Simulation summary

Crystal & Symmetry & System & Method & V/N [Å³/atom] & measured \\
\hline
WFeCu$_{2}$Sb$_{2}$ & P4mm & - & PET-OMat-S (machine-learned potential) & 16.5 & - \\
Hf$_{2}$Zr$_{2}$Si$_{3}$Ge & Pm & (001) in-plane biaxial strain of -1.2% & PET-MAD-S 1.6 (machine-learned potential) & 17.3 & - \\
MoN & P63/mmc & - & GGA-PBE & 10.1 & MoN (P63mc): volume = 10.01 Å³/atom (diffraction) \\
AgCu & P4/mmm & -1.5% uniaxial strain along [001] & DFT-LDA & 13.5 & - \\
ordered W$_{0.5}$Mo$_{0.5}$Se$_{2}$ & P$\bar{6}$m2 & - & PET-MAD-S 1.6+D3(BJ) (machine-learned potential) & 20.8 & - \\
InAlPAs & Pmm2 & (001) in-plane biaxial strain of +1.5% & GGA-PBE & 25.1 & - \\
ZrNi$_{2}$Sb & P6$_{3}$/mmc & - & SevenNet-0 (machine-learned potential) & 16.1 & - \\
antifluorite Mg2Sn & Fm-3m & - & PET-OMAD-S (machine-learned potential) & 25.5 & volume = 25.80 Å³/atom (diffraction) \\
Co$_{3}$Cu$_{3}$Sn$_{2}$ & Pmm2 & - & GGA-PBEsol & 12.9 & - \\
PbBi$_{2}$Te$_{4}$ & I$\bar{4}$m2 & under 3 GPa & PET-MAD-S 1.6 (machine-learned potential) & 34.1 & - \\
Cu$_{2}$InGaSe$_{4}$ & I$\bar{4}$ & - & GGA-PBEsol & 22.9 & - \\
ordered In$_{0.5}$Al$_{0.5}$Sb & P3m1 & uniaxially strained by -0.75% along [11$\bar{2}$0] & PET-MAD-S 1.6 (machine-learned potential) & 32.0 & - \\
gamma-CuI & F$\bar{4}$3m & - & GFN1-xTB (tight binding) & 29.7 & volume = 29.08 Å³/atom (diffraction) \\
V$_{2}$CO & R$\bar{3}$m & (0001) in-plane biaxial strain of -3% & SevenNet-l3i5 (machine-learned potential) & 9.6 & - \\
CsCrGeO$_{4}$ & Pna2$_{1}$ & - & PBE+U & 18.7 & - \\
PbZnSSe & Pmm2 & - & GGA-PBE & 29.3 & - \\
PdNiB$_{2}$ & Pmn2$_{1}$ & - & PET-OMat-S (machine-learned potential) & 9.4 & - \\
AlB2-type ThSi$_{2}$ & - & - & r²SCAN & 20.4 & volume = 20.38 Å³/atom (diffraction) \\
Cd$_{2}$Hg$_{2}$ZnTe$_{5}$ & Imm2 & - & PBE+D3 & 33.6 & - \\
ZrTi3O8 & C222 & - & rigid-ion Morse (force field) & 12.1 & - \\
ordered Ge$_{0.25}$Sn$_{0.75}$O$_{2}$ & C2/m & - & r²SCAN & 11.4 & - \\
γ′-Ni3Al & Pm-3m & - & GGA-PBE & 11.4 & - \\
2H-SiC & P63mc & -0.5% uniaxial strain along [11-20] & EDIP (force field) & 10.3 & unstrained SiC (P63mc): volume = 10.34 Å³/atom (diffraction) \\
ordered Hf$_{0.5}$Ti$_{0.5}$Se$_{2}$ & Cmmm & - & r²SCAN & 24.3 & - \\